Task: estimate the r2SCAN result for GaAl3As3Sb (P3m1, #156) (biaxially strained by +2.4% in the (0001) plane, cell otherwise fixed).
Answer: calculated band gap 0.39 eV

Task: estimate the HISS result for Nb3Ni (Pm-3n, #223).
Answer: calculated band gap 0.00 eV

Task: estimate the optB88-vdW result for baddeleyite-type titania.
Answer: calculated band gap 2.24 eV
When TiO2 (phase not stated) is measured, the band gap is 3.0 eV (bulk).

Q: What does GW (G0W0 from r2SCAN) give for Sr2SiO4 (strontium orthosilicate) (P21/m, #11) (at a pressure of 4 GPa)?
A: The calculated band gap is 7.32 eV.

Task: estimate the TM result for TaPd5 (P2/m).
Answer: calculated band gap 0.00 eV

Task: estimate the MS-PBEl result for HfNb2MoO6 (R3, #146).
Answer: calculated band gap 0.00 eV

Task: estimate the HSE06+D3 result for tetragonal CHN (at a pressure of 3 GPa).
Answer: calculated band gap 7.89 eV

Task: estimate the RS-DDH+SOC result for Na3Ag3Sb2 (R-3m, #166).
Answer: calculated band gap 0.57 eV

Q: What does HSE06 give for Ga3AlB3N7 (R3m, #160) (at a pressure of 12 GPa)?
A: The calculated band gap is 3.97 eV.

Task: estimate the HSE06 result for Ru2AgCu3 (Amm2, #38) (at a pressure of 1.5 GPa).
Answer: calculated band gap 0.00 eV

Task: estimate the HSE06 result for NaSrTlCl6 (P312, #149).
Answer: calculated band gap 3.41 eV

Q: What does sX-LDA give for As3BN4 (P-43m)?
A: The calculated band gap is 0.00 eV.

Task: estimate the HSE06 result for InBr2I (C2/m, #12).
Answer: calculated band gap 2.11 eV

Task: estimate the HSE06 result for SrLa2SnO6 (R3).
Answer: calculated band gap 5.11 eV

Task: estimate the HISS result for Zn3GaAlS6 (R3m, #160).
Answer: calculated band gap 0.84 eV

Q: What does DD-RSH-CAM give for K2SnCl6 (potassium hexachlorostannate(IV)) (P-3m1, #164)?
A: The calculated band gap is 6.41 eV.

Task: estimate the HSE12 result for SrGa2Ge2 (P-3m1, #164).
Answer: calculated band gap 0.00 eV

Q: What does N12 give for CsKPtC2 (P3m1, #156)?
A: The calculated band gap is 1.26 eV.

Task: estimate the TASK result for RbNaTeCl6 (P312, #149) (uniaxial strain ε = -2.4% along [1-100]).
Answer: calculated band gap 3.94 eV

Task: estimate the HISS+SOC result for CaCd3F8 (Pm-3m).
Answer: calculated band gap 6.92 eV

Task: estimate the TASK result for CsMgBeBr5 (P1, #1) (in the CsMgBeCl5 lattice).
Answer: calculated band gap 7.34 eV

Task: estimate the r2SCAN+rVV10 result for WSTe (P3m1, #156).
Answer: calculated band gap 0.00 eV

Task: estimate the TASK result for Fr2BaSrF6 (Fm-3m, #225) (biaxially strained by +2% in the (111) plane, cell otherwise fixed).
Answer: calculated band gap 8.84 eV

Q: What does GW (G0W0 from HSE06) give for Cs2PdC2 (P-3m1, #164)?
A: The calculated band gap is 2.94 eV.

Q: What does SCAN give for ScNb2Mn3 (P4/mmm) (at 2 GPa)?
A: The calculated band gap is 0.00 eV.

Q: What does HSE06 give for Ta4Nb4NiPd3 (I4mm, #107)?
A: The calculated band gap is 0.00 eV.

Task: estimate the r2SCAN result for Ca4N2ClI (R-3m, #166).
Answer: calculated band gap 2.69 eV

Task: estimate the GLLB-SC result for Mg2ZnO3 (I4/mmm) (+1.6% uniaxial strain along [001]).
Answer: calculated band gap 4.36 eV

Q: What does rMS-RPBEl give for NiAu2Zn (P4/mmm)?
A: The calculated band gap is 0.00 eV.

Task: estimate the r2SCANh result for 3R-gallium(II) selenide.
Answer: calculated band gap 1.94 eV
In the lab, it shows a band gap of 2.0 eV.

Q: What does HSE06 give for SrMgPdSi2 (I-4m2)?
A: The calculated band gap is 0.00 eV.

Q: What does SG4 give for Be2GeSiP4 (I-4)?
A: The calculated band gap is 0.65 eV.